Cu(C2SO4F3)2·4H2O (P-1): theory against experiment

Volume. Calculations give 10.44 Å³/atom with r²SCAN+rVV10 and 10.43 Å³/atom with r²SCAN+U+rVV10. In the lab it is 11.55 Å³/atom (293 K, diffraction).